At the rMS-RPBEl level, Nb substituting for Ga in beta-GaSe (space group P63/mmc) (1 in 16) shows a M_tot per cell of 2 μ_B and a largest local spin magnetic moment μ_spin of 1.329 μ_B.
At the r²SCAN level, Sc substituting for Hf (Sc_Hf) (site 3 of 3) in Hf5In (space group P4/mmm) (1 in every 20 substituted) shows a lattice parameter along the a axis of 3.133 Å, a c-axis length of 13.64 Å, a ⟨d_NN⟩ (dopant site, 12-fold coordination) of 3.168 Å and a lattice volume change on a per-atom basis of 0.211 %.
At the GGA-PBEsol level, the (010) surface of AuAg4Al (space group Cmmm) (18.8 Å film) shows a surface energy γ of 1.20 J/m2.
At the LDA level, stannite Cu2CdGeSe4 (space group I-42m) shows an E_f of -0.31 eV atom⁻¹.
At the HISS level, the Pt2PdGe4(10-11) surface (space group R-3m) (d_slab = 10.2 Å) (remark: doubtful: it includes the strain energy of another functional's geometry) shows a surface energy γ of 0.83 J/m2.
According to HSE12s, the Pt6Ni5P(001) surface (space group Immm) (d_slab = 11.5 Å) (remark: doubtful: it includes the strain energy of another functional's geometry) has a surface energy γ of 1.51 J/m2.
At the HISS level, the P4N6O(010) surface (space group Pnnm) (d_slab = 3.4 Å) shows an E_vac − E_CBM of 4.44 eV.
At the PET-OMAD-S (machine-learned potential) level, the YScAuAg(110) surface (space group P4mm) (d_slab = 9.7 Å) shows a surface energy γ of 1.02 J/m2.
At the EAM (force field) level, Ta3WMo2 (space group P4/mmm) shows a polycrystalline shear modulus in the Voigt-Reuss-Hill approximation of 91.97 GPa, a Young's modulus (Voigt–Reuss–Hill average) of 242.9 GPa, an elastic stiffness coefficient c11 of 324.7 GPa, an elastic stiffness coefficient c12 of 174.8 GPa, an elastic stiffness coefficient c13 of 175.5 GPa and an elastic stiffness coefficient c33 of 325.7 GPa.
At the PET-OMat-S (machine-learned potential) level, the (110) surface of BaCu4P2 (space group C2/m) (7.6 Å film) shows a surface energy γ of 0.77 J/m2.
At the LDA level, Pt2PdNi5 (space group R3m) shows a D(E) averaged from about 0.4 eV below to about 0.4 eV above E_F of 1.521 states/eV per atom, a spin polarization near E_F of -57.06 % and a largest local spin magnetic moment μ_spin of 0.742 μ_B.
According to LDA, the (100) surface of Mg2InBi (space group Pmmn) (10.5 Å film) has an E_vac − E_F of 3.58 eV.
According to r²SCAN, Zn substituting for Al (Zn_Al) (site 2 of 7) in ordered In0.125Al0.875As (space group R3m) (1 in every 21 substituted) has a substitution energy E_sub of 1.24 eV.
At the GGA-PBEsol level, a neutral Tc-site vacancy (V_Tc) (6-fold site) in C14 Laves phase ScTc2 (space group P6_3/mmc) (Sc-rich case, periodic cell with 36 atoms) shows an energy of formation of 2.32 eV.
According to r²SCAN, Lu substituting for Y (Lu_Y) (18-fold site) in YPd3AuB (space group P6/mmm) (1 in every 6 substituted) has a lattice parameter along the a axis of 5.449 Å, a c-axis length of 7.592 Å, a ⟨d_NN⟩ (dopant site, 18-fold coordination) of 3.102 Å and a lattice volume change on a per-atom basis of -0.244 %.
At the vdW-DF2 level, SrSiO3 (space group Pm-3m) shows a calculated widest band gap in the vicinity of the Fermi level of 1.832 eV and a calculated HOMO-LUMO gap of 1.832 eV.
At the GGA-PBEsol level, a slab cut parallel to the (100) plane of YMnSiN (thickness t ≈ 7 Å (ordered-cell indices), Fe substitution at the outermost Mn sites) shows an E_vac − E_F of 3.84 eV.
At the r²SCAN+SOC level, the (11-20) surface of La3GeS2 (space group P-3m1) (10.6 Å film) shows a D(E) averaged from about 0.2 eV below to about 0.2 eV above E_F of 0.365 states/eV per atom.
At the GGA-PBEsol level, the AgInS2(100) surface (space group Pmn2_1) (d_slab = 8.2 Å) shows a surface energy γ of 0.30 J/m2.
According to r²SCAN, Hg substituting for Ga (Hg_Ga) (site 4 of 6) in Ga3AlN3As (space group Pm) (1 in every 12 substituted) has a lattice parameter along the a axis of 8.187 Å, a cell parameter along the b axis of 3.306 Å, a c-axis length of 8.134 Å, a ⟨d_NN⟩ (dopant site, 4-fold coordination) of 2.360 Å and a lattice volume change on a per-atom basis of 1.792 %.
According to SCAN+rVV10, Cu substituting for Pt (10-fold site) in MoPt2Si3 (space group Pmc21) (1 in 8) has a D(E) averaged from about 0.4 eV below to about 0.4 eV above E_F of 0.241 states/eV per atom.
Measurements on Sr3SiO (Pnma) find a = 7.12, b = 10.07, c = 7.12 Å (powder X-ray diffraction, on the paper's own axes). According to r²SCAN, Sr3SiO (space group Pnma) has a lattice parameter along the a axis of 7.140 Å, a cell parameter along the b axis of 10.09 Å and a c-axis length of 7.124 Å.
According to r²SCAN+rVV10, a neutral Se-site vacancy (V_Se) (site 3 of 3) in ordered PbS0.625Se0.375 (space group Pm) (supercell of 32 atoms) has a M_tot per cell of 0.000 μ_B and a largest local spin magnetic moment μ_spin of 0.000 μ_B.
At the GGA-PBEsol level, Hg substituting for Ag (Hg_Ag) in YAgS2 (space group P2/m) (1 in every 8 substituted) shows a calculated widest band gap in the vicinity of the Fermi level of 0.789 eV and a calculated HOMO-LUMO gap of 0.000 eV.
According to mBEEF, a neutral Pt-site vacancy (V_Pt) (site 4 of 4) in Pt9AuCu2 (space group P4/mmm) (supercell of 48 atoms) has a D(E) averaged from about 0.4 eV below to about 0.4 eV above E_F of 0.875 states/eV per atom.
According to MACE-MPA-0 (machine-learned potential), K2Ir2Te3Se (space group Cm) has an average volume per atom of 27.2 Å³ per atom.
At the GGA-PBEsol level, the 3R-CaGe2(11-20) surface (d_slab = 5.9 Å) shows a surface energy γ of 0.95 J/m2.
At the r²SCAN level, the (110) surface of IrPtSi (space group F-43m) (6.0 Å film) shows an E_vac − E_F of 5.29 eV.
According to rVV10, a two-dimensional (2D) nanosheet of BiSBr (space group P2_1/m) (5-layer slab) has a valence band maximum below the vacuum level of 6.51 eV.
At the HSEsol level, Co5Pt2 (space group C2/m) shows a D(E) averaged from about 0.2 eV below to about 0.2 eV above E_F of 0.351 states/eV per atom, a spin polarization near E_F of -38.51 % and a largest local spin magnetic moment μ_spin of 2.145 μ_B.
At the HISS level, the Ir8Co(100) surface (space group I4/mmm) (d_slab = 4.0 Å) (remark: doubtful: it includes the strain energy of another functional's geometry) shows a surface energy γ of 2.73 J/m2.
At the r²SCAN level, P substituting for S (P_S) (site 1 of 3) in Cd2Zn4S3Se3 (space group P3m1) (1 in every 12 substituted) shows a substitution energy E_sub of 2.12 eV.